Computed values

[PBEsol] AlIn3P4 in P-43m: vL (polycrystal) = 5.261 km/s, shear sound speed (polycrystalline) = 2.865 km/s, Debye temperature from elastic constants = 329.8 K
[rev-vdW-DF2] TaMoSe4 in P-6m2, neutral vacant Mo site, supercell of 24 atoms: mean radial displacement of the defect's first coordination shell (positive outward) = -0.004 Å, greatest distance moved by any host atom = 0.027 Å
[PBE] In4Sb2AsP in P-42m: highest Γ-point phonon frequency of the simulation cell = 261.7 cm^-1, ΔH_mix relative to In4AsP3 (P-43m) and In4Sb3As (P-43m) = 25.18 meV atom⁻¹
[PBE] Ta6GaPb in Pm-3, neutral vacant Pb site, 32-atom supercell, referenced to the pure elements (remark: doubtful): formation energy = 2.2 eV
[rev-vdW-DF2] orthorhombic thallium iodide: unit-cell parameter a = 4.595 Å, b-axis length = 12.94 Å, lattice parameter c = 5.244 Å, mass density = 7.061 g/cc, average nearest-neighbor distance = 3.341 Å, mean spacing of neighbouring layers = 6.468 Å; vs measured: a = 4.582, b = 12.92, c = 5.251 Å (diffraction, on the paper's own axes), density 7.1 g/cm³ (yellow rhombic)
[MACE-MPA-0+D3(BJ) (machine-learned potential)] HgZnS2(11-20) in R3m, 4.0-Å-thick slab: surface energy per unit area = 0.4 J m-2
[PBE+D3] rock salt sodium chloride(110) in Fm-3m, 5.9-Å-thick slab: electron affinity (EA) = 2.0 eV; vs measured: NaCl (Fm-3m): electron affinity 0.5 eV (single crystal, from Ag vacuum threshold minus Ag contact barrier, internal photoemission threshold)
[r²SCAN] GeS (germanium monosulfide), neutral antisite Ge on the S sublattice in a sheet, supercell size: 32 atoms, chemical potential limit: S-rich: formation energy = 3.0 eV
[SevenNet-0 (machine-learned potential)] LuTaO4 (lutetium tantalate) in Pc: lowest optical phonon frequency at Γ (imaginary shown as negative) = 89.75 cm^-1
[PBE] rock-salt LaAs in Fm-3m, Zr substituting for La, 1 in 27: DOS within ~0.4 eV of EF = 0.151 states/eV per atom
[r²SCAN] PtNiGeSi, (010) film, about 12 Å thick: WF = 4.7 eV
[PBEsol] VNbO4(010) in P21/c, 4.7-Å-thick slab: IP = 5.1 eV
[PBE+D3(BJ)] Bi4S3Te3 in Cm: unit-cell parameter a = 7.249 Å, b-axis length = 4.188 Å, lattice parameter c = 19.43 Å
[PBEsol] LaPt2GeSi(010) in Pmm2, 15.1-Å-thick slab: average nearest-neighbor distance = 2.581 Å, z_max − z_min of the slab's atomic positions = 13.57 Å, minimum interatomic distance = 2.400 Å
[PW91] PtNiGe2 in Pmc21 (remark: doubtful: it includes the strain energy of another functional's geometry): ΔHf = -0.3 eV atom⁻¹
[PBEsol] GaAlN2, film with its surfaces parallel to the (11-20) planes, ≈8 Å thick, Ga → In substitution at the outermost Ga sites: electron affinity (EA) = 4.0 eV